## BaSrBiVO6 [R3], on the lattice of BaSrBiSbO6
LC-ωPBE results
remark: without LO-TO splitting
highest zone-center phonon frequency: 877 cm-1

## YSH [No. 194], (11-20) in-plane biaxial strain of +1%
HSE06 results
remark: without LO-TO splitting
highest zone-center phonon frequency: 1214 cm-1

## L21 TiNi2Ga
N12 results
remark: without LO-TO splitting
highest zone-center phonon frequency: 241 cm-1

## SrSc2TiO6 [P-3m1]
PET-OMat-S (machine-learned potential) results
remark: without LO-TO splitting
highest zone-center phonon frequency: 777 cm-1

## Ir2FeNi [I-4m2]
PET-OMat-S (machine-learned potential) results
remark: without LO-TO splitting
highest zone-center phonon frequency: 224 cm-1

## diamond cubic Sn, (110) in-plane biaxial strain of +1%
PBEsol results
remark: without LO-TO splitting
highest zone-center phonon frequency: 181 cm-1
measured: Sn (diamond cubic (alpha-Sn), Fd-3m): highest zone-centre phonon 198 cm⁻¹ (film, 300 K, Raman spectroscopy)

## ordered Mg0.2Cd0.8S0.4Se0.6 [No. 160]
PET-OMat-S (machine-learned potential) results
remark: without LO-TO splitting
highest zone-center phonon frequency: 304 cm-1

## SrNiF6 [No. 166], external pressure of 12 GPa
PET-OMAD-S (machine-learned potential) results
remark: without LO-TO splitting
highest zone-center phonon frequency: 671 cm-1

## wurtzite GaN [P63mc], +1% biaxial strain in the (11-20) plane
r2SCAN results
remark: without LO-TO splitting
highest zone-center phonon frequency: 681 cm-1
measured: unstrained GaN (P63mc): highest zone-centre phonon 692 cm⁻¹ (300 K, inelastic x-ray scattering)

## HfSn4S6Se4 [No. 156], +1.5% biaxial strain in (0001), no Poisson relaxation
PET-OMat-S+D3(BJ) (machine-learned potential) results
remark: without LO-TO splitting
highest zone-center phonon frequency: 334 cm-1

## ordered MgS0.25Se0.75 [No. 160]
r2SCAN results
remark: without LO-TO splitting
highest zone-center phonon frequency: 372 cm-1

## TiMoGe2Si2 [No. 38], -1% strain applied along the [001] axis
r2SCAN results
remark: without LO-TO splitting
highest zone-center phonon frequency: 339 cm-1